Within LAK, the W-Au compound WAu$_{5}$ (P-62m) is found to have a density of states within about 0.2 eV of the Fermi level of 0.549 states/eV per atom. Within SCAN+rVV10, the vanadium bismuth oxide VBiO$_{3}$ (Pm-3m) (remark: not the ground state) is found to have a volume of 11.7 Å³ per atom. Within LDA, VTe2 (P63mc) (at 0.5 GPa) is found to have a density of states within about 0.2 eV of the Fermi level of 0.943 states/eV per atom. C$_{7}$H$_{5}$As (Pc) was studied in r2SCAN+D3(BJ) (remark: doubtful), where its hole mass (harmonic mean over directions) equals 1.695 m_e. Within PBEsol, cubic NiP2 (Pa-3) is found to have a shear modulus (Hill average) of 103.1 GPa, a Young's modulus (Hill average) of 256.1 GPa, an elastic constant C11 of 374.4 GPa, an elastic constant C12 of 60.66 GPa, an elastic constant C44 of 77.41 GPa and a Poisson's ratio (Hill average) of 0.242. C$_{28}$H$_{18}$N$_{2}$O$_{2}$ (P2$_{1}$/c) (at 1.5 gigapascals) was studied in HSE06+D3(BJ), where its calculated band gap equals 0.92 eV. Experimentally, C28H18N2O2 (P21/c) has an optical gap of 1.7 eV (film, UV-vis absorption edge). the yttrium aluminum gallium nitride Y$_{2}$Al$_{3}$GaN$_{6}$ (P4mm) (at 5 gigapascals) was studied in HLE17, where its density of states within about 0.4 eV of the Fermi level equals 0.054 states/eV per atom. Within PBEsol, Ba2Pt4In3Ga (P-4m2) (remark: doubtful) is found to have a density of states within about 0.2 eV of the Fermi level of 0.613 states/eV per atom. Within RS-DDH, SrLa2PbO6 (R-3) is found to have a calculated band gap of 4.43 eV. the tantalum tungsten nitride TaWN$_{2}$ (P-6m2) ((0001) in-plane biaxial strain of -3.6%, no out-of-plane cell relaxation) was studied in PET-OMat-S (machine-learned potential), where its energy relative to the unstrained cell equals 72.27 meV/atom and its mean in-plane stress, positive in tension equals -32.61 GPa. Within r2SCAN+D3(BJ), C$_{52}$H$_{62}$Si$_{2}$ (P-1) (at 1.5 gigapascals) is found to have a lowest optical phonon at the zone centre (negative if imaginary) of 17.38 cm⁻¹. Within r2SCAN, Al$_{5}$N$_{3}$PAs (Imm2) (biaxially strained by -1% in the (010) plane) is found to have a longest distance from As to its first shell of neighbours of 2.339 Å. Within rVV10, Mg4Nb2S9 (P63/m) is found to have a calculated smallest direct gap of 1.560 eV. Within BEEF-vdW, Hf3C2Sb (P63/mmc) (+0.75% biaxial strain in the (0001) plane) is found to have a volume of 15.9 Å³ per atom. Within HSE06, the W-Pt-Co compound WPt$_{2}$Co (Cmcm) (at 2 gigapascals) is found to have a calculated band gap of 0.00 eV. the strontium tin hydride Sr$_{2}$SnH$_{8}$ (C2/m) was studied in r2SCAN, where its lattice constant a equals 9.865 Å, its lattice constant b equals 7.499 Å, its lattice constant c equals 4.621 Å, its density equals 3.109 g/cm³, its mean distance to the nearest neighbour equals 2.055 Å and its β of the conventional cell equals 109.3 °.